Computed values

Task: estimate the N12 result for CdAlSbS (R3m).
Answer: theoretical minimum direct energy gap 0.360 eV

Q: What does HSE03 give for a (100)-oriented surface of ordered Sc$_{0.2}$In$_{0.6}$Al$_{0.2}$N (Imm2) (6.9 Å thick film)?
A: The theoretical minimum direct energy gap is 1.470 eV.

Task: estimate the HISS result for a (11-20)-oriented surface of SrAgP (P6$_3$/mmc) (4.4 Å thick film).
Answer: theoretical minimum direct energy gap 1.206 eV

Task: estimate the DFT-LDA result for a sheet of GeSbTe3 (R-3) (1 layer).
Answer: theoretical minimum direct energy gap 1.188 eV

Task: estimate the HSE result for a (010)-oriented surface of K$_2$Ag$_2$GeSe$_4$ (Fddd) (6.8 Å thick film).
Answer: theoretical minimum direct energy gap 2.555 eV

Task: estimate the HSE03+SOC result for the (001) surface of perovskite YGaO3 (Pnma) (10.5 Å film).
Answer: theoretical minimum direct energy gap 4.115 eV

Task: estimate the SOGGA result for CuBiS$_2$ (R-3m).
Answer: theoretical minimum direct energy gap 1.294 eV
Experiment gives CuBiS2 (Pnma) a band gap of 1.65 eV.

Task: estimate the HSE result for the (100) surface of Ge5Si (C2/m) (11.9 Å film, hydrogen-capped).
Answer: theoretical minimum direct energy gap 1.495 eV and surface formation energy with respect to the bulk and H$_2$ molecules 0.263 J m-2

Task: estimate the HSE result for a (11-20)-oriented surface of ordered Mg$_{0.5}$Cd$_{0.5}$S$_{0.75}$Te$_{0.25}$ (R3m) (4.2 Å thick film).
Answer: theoretical minimum direct energy gap 3.392 eV

Q: What does r²SCAN give for ordered K$_{0.5}$Li$_{0.5}$CuCl$_2$ (I222)?
A: The theoretical minimum direct energy gap is 3.243 eV.

Q: What does HSE give for AgBi$_2$S$_3$F (P2$_1$/m) (remark: doubtful: it relaxed to a cell whose proportions differ from the given one's by over 8%)?
A: The theoretical minimum direct energy gap is 2.074 eV.

Task: estimate the HSE result for a (110)-oriented surface of lead hexafluorozirconate (Cmme) (15.6 Å thick film).
Answer: theoretical minimum direct energy gap 6.690 eV

Q: What does HISS give for a (100)-oriented surface of AlB$_2$N$_2$P (I-4m2) (5.9 Å thick film) (remark: doubtful: the cells may differ in a second way, such as a distortion that only some of them made, so their differences needn't come from the stated change)?
A: The theoretical minimum direct energy gap is 2.522 eV.

Q: What does GW (G0W0@r2SCAN) give for MgPbSnSe$_3$ (P3m1)?
A: The theoretical minimum direct energy gap is 0.593 eV.

Q: What does HSE give for a (100)-oriented surface of BaMg$_2$O$_3$ (Immm) (8.9 Å thick film)?
A: The theoretical minimum direct energy gap is 3.570 eV.

Q: What does HSE give for the (110) surface of LiAlO2 (I41/amd) (5.5 Å film)?
A: The theoretical minimum direct energy gap is 5.385 eV.

Task: estimate the HSE result for the (010) surface of AgZnInTe3 (Cm) (8.9 Å film).
Answer: theoretical minimum direct energy gap 2.035 eV

Q: What does HSEsol give for a sheet of SrGe2As2 (R-3m) (2 layers)?
A: The theoretical minimum direct energy gap is 0.431 eV.

Q: What does r2SCAN+SOC give for a (010)-oriented surface of Ca$_3$Zn$_2$As$_4$ (C2/m) (8.2 Å thick film) (remark: doubtful: the gap is so narrow that the bands may be crossed or inverted)?
A: The theoretical minimum direct energy gap is 0.444 eV.

Task: estimate the r2SCAN+rVV10 result for the (11-20) surface of KTaO3 (R-3) (10.9 Å film).
Answer: theoretical minimum direct energy gap 5.026 eV
Experimentally, bulk KTaO3 (Pm-3m) has a smallest direct gap of 4.35 eV (single crystal, spectroscopic ellipsometry).

Task: estimate the r²SCAN result for a (001)-oriented surface of LaAuS$_2$ (Pmma) (11.5 Å thick film).
Answer: theoretical minimum direct energy gap 1.066 eV

Task: estimate the r²SCAN result for a (100)-oriented surface of layered perovskite strontium orthotitanate (5.8 Å thick film).
Answer: theoretical minimum direct energy gap 2.543 eV

Task: estimate the HISS result for Sn$_3$S$_4$Se$_2$ (R3).
Answer: theoretical minimum direct energy gap 2.481 eV

Q: What does HSE give for Rb2PdO2 (Immm)?
A: The theoretical minimum direct energy gap is 3.290 eV.